formula, symmetry, functional, cell volume per atom [A^3/atom], expt.
Ni4AgS8, F-43m, DFT-r2SCAN, 17.3, -
BiInO3, R3c, DFT-HSE06, 14.6, BiInO3 (Pna21): volume = 13.99 Å³/atom (diffraction)
InBiO4, Cmmm, DFT-PBEsol, 13.4, -
ordered MgHf0.25Zr0.25Ti0.5O3, R3, SevenNet-0+D3(BJ) (machine-learned potential), 10.9, -
Ru3Ga, P63/mmc, PET-OMAD-S (machine-learned potential), 13.5, -
V5Se4, I4/m, DFT-PBEsol, 15.3, -
Pt4Au, C2/m, DFT-r2SCAN, 15.7, -
Co4PtAl5, P4/mmm, DFT-r2SCAN, 11.9, -
Fe3Co4Ge2, P-3m1, DFT-PBEsol, 11.2, -
CaIrZn2, Cmcm, DFT-PBEsol, 18.1, -
CoNi2Cu2, P-3m1, PET-OMat-S (machine-learned potential), 11.2, -
Fe4Co3, I4/mmm, MACE-MPA-0 (machine-learned potential), 11.7, -
Zr4FeNiAs2, Pm, r²SCAN+rVV10, 17.5, -
Mg3Zr2, R-3m, DFT-r2SCAN, 23.3, -
Ti4P5, I4/m, MS-B86bl, 16.8, -
BaCaCdPAs, Cmc2_1, DFT-r2SCAN, 27.7, -
KNaAuAsO4, I-4, DFT (LDA), 14.3, -
Cd5Se2Te3, Imm2, DFT-r2SCAN, 32.6, -
CuCd2InS4, I-42m, PET-OMat-S (machine-learned potential), 23.8, -
ordered MoS0.5Te1.25Se0.25, Pm, r²SCAN+rVV10+SOC, 23.2, -
YHfP2, R-3m, r²SCAN+SOC, 20.0, -
ordered Rb0.5K0.5PtO2, Amm2, DFT-r2SCAN, 20.8, -
Sc3RhCo2, P4/mmm, DFT-PBEsol, 15.1, -
K2AgAuS2, Amm2, r²SCAN+SOC, 25.4, -
HfNb2VN4, P3m1, DFT-PBEsol, 10.2, -
Ni3Ge4, C2/m, DFT-r2SCAN, 14.0, -
LiCuGa2Se4, I-42m, DFT-r2SCAN, 22.4, -
NpOs2Si2, I4/mmm, PET-OMat-S (machine-learned potential), 16.8, -
BaCo6As4, I4/mmm, DFT-PBEsol, 15.2, -
Sc4Ir2Rh, R-3m, DFT-PBEsol, 18.1, -
CsKCdPbO4, P2/m, mBEEF, 17.5, -
CsBrF6, R-3m, PET-MAD-S 1.6 (machine-learned potential), 18.4, CsBrF6 (R-3): volume = 17.48 Å³/atom (diffraction)